DFT results

Compound	Space group	Case	Method	Remark	Result	experiment
TiPt2Al	P4/mmm, tetragonal	ε_biax = -3% in the (001) plane	EAM (force field)	doubtful: it relaxed to a cell whose proportions differ from the given one's by over 8%	E_strained − E_unstrained 14.32 meV/atom; average of the two in-plane principal stresses (tension taken as positive) -4.947 GPa	-
FeWSe4	P2/c, monoclinic	-	DFT (PBEsol)	-	formation energy per atom -0.28 eV atom⁻¹	-
B11 TiCu	-	[001]–[100] shear strain: +1.5%	hybrid DFT (HSE06)	-	average DOS within approximately ±0.2 eV of the Fermi level 0.436 states/eV per atom; mean Fermi speed 4.743 10⁵ m/s; E_strained − E_unstrained 0.907 meV/atom; shearing stress (τ) 1.241 GPa	-
HfSeTe	I2_12_12_1, orthorhombic	-	hybrid DFT (HSE06)	-	formation energy per atom -0.89 eV atom⁻¹	-
Ga6PAs5	Cm	-2% biaxial strain in the (010) plane	DFT (PBEsol)	-	E_strained − E_unstrained 9.239 meV/atom; average of the two in-plane principal stresses (tension taken as positive) -3.267 GPa	-
CeReIn5	P4/mmm, tetragonal	-	MACE-MPA-0 (machine-learned potential)	-	cell volume per atom 24.4 Å³ per atom	-
SrCa2CuSi2O8	P-3m1, trigonal	-	DFT (r2SCAN)	-	ρ_calc 4.098 g/cm³; average nearest-neighbor distance 1.804 Å; a 5.384 Å; unit-cell parameter c 6.707 Å; average Sr-site bond length (6 nearest neighbors) 2.648 Å	-
MoPt5Cu4	P4/mmm	-1% biaxial strain in the (001) plane	DFT (r2SCAN)	-	cell volume per atom 13.8 Å³ per atom	-
BeMg2Se2Te	P3m1, trigonal	-	PBEsol+SOC	-	electron band mass 0.19 m₀	-
Ru2Ge3	C2/c, monoclinic	-	DFT (r2SCAN)	-	average Ru-site bond length (6 nearest neighbors) 2.461 Å	-
Cu3AgGa5	I-4m2, tetragonal	-	PET-OMAD-S (machine-learned potential)	-	cell volume per atom 16.0 Å³ per atom	-
MgLa2FeO6	C2/m, monoclinic	-	MS-B86bl	-	highest spin moment of any atom 1.724 μ_B	-
n = 2 Ruddlesden–Popper Sr3Ti2O7	-	ε_biax = -4.5% in the (110) plane	DFT (r2SCAN)	-	a 3.882 Å; unit-cell parameter c 19.47 Å; ρ_calc 5.342 g/cm³; average nearest-neighbor distance 2.051 Å; shortest bond length from Sr to its first coordination sphere 2.339 Å; maximum distance from Sr to its first-shell neighbors 2.857 Å	unstrained Sr3Ti2O7 (I4/mmm): a = 3.902, c = 20.371 Å (powder, X-ray diffraction)
Ba3P2O2S6	P-3m1, trigonal	-	DFT (r2SCAN)	doubtful	hole conductivity effective mass (directional harmonic mean) 0.805 m₀	-
BeMnS2	I-42d	at 4.5 GPa	DFT (PBEsol)	-	hole conductivity effective mass (directional harmonic mean) 1.214 m₀; highest spin moment of any atom 3.797 μ_B; optical transition energy (median) 4.638 eV	-
Ge2Bi2S5	-	sheet	HSE12s	-	electron affinity 5.10 eV	-